Computed values

Crystal  Symmetry  Case  Theory  Result  experiment
Pb3CdSnTe5  #160  -  HSE06 hybrid DFT  theoretical smallest direct gap 0.984 eV  -
ordered BeS0.5Se0.5  #122  (100) in-plane biaxial strain of -3%, no out-of-plane cell relaxation  DD-RSH-CAM  theoretical smallest direct gap 3.812 eV  -
ordered Na0.5Li0.5ScS2  #156  pressurized to 4 GPa  sX-LDA  theoretical smallest direct gap 3.137 eV  -
Ba2CaSe2F2  #115  -  HSE12  theoretical smallest direct gap 4.067 eV  -
hexagonal MoTe2  -  +0.75% (11-20) biaxial strain  HISS  theoretical smallest direct gap 1.398 eV  MoTe2 (P63/mmc): smallest direct gap 1.06 eV (roughly, as the A exciton's energy, at an unstated temperature, by spectroscopic ellipsometry, on exfoliated multilayer flakes)
chalcopyrite MgGeP2  -  (001) in-plane biaxial strain of +3%, no out-of-plane cell relaxation  r2SCAN meta-GGA  theoretical smallest direct gap 1.717 eV  unstrained MgGeP2 (sphalerite, F-43m): band gap 2.0 eV
ordered MgS0.25Se0.5Te0.25  #21  -0.8% [001] uniaxial strain  HSE06 hybrid DFT  theoretical smallest direct gap 3.255 eV  -
Be3HgZn3S7  #160  -  HSE06 hybrid DFT  theoretical smallest direct gap 2.468 eV  -
C4O6  #14  -  r2SCAN+D3(BJ)  theoretical smallest direct gap 3.883 eV  -
CsHg2GaTe4  #23  keeping the CsHg2InTe4 lattice  DFT-LDA  theoretical smallest direct gap 1.111 eV  -
BiInS3  #160  -  HISS+SOC  theoretical smallest direct gap 1.523 eV; hole mass (harmonic mean over directions) 0.703 m_e  BiInS3 (Pnma): band gap 1.3 eV (film, 500 nm, optical absorption)
CsNa2P  #160  -  rSCAN  theoretical smallest direct gap 0.377 eV  -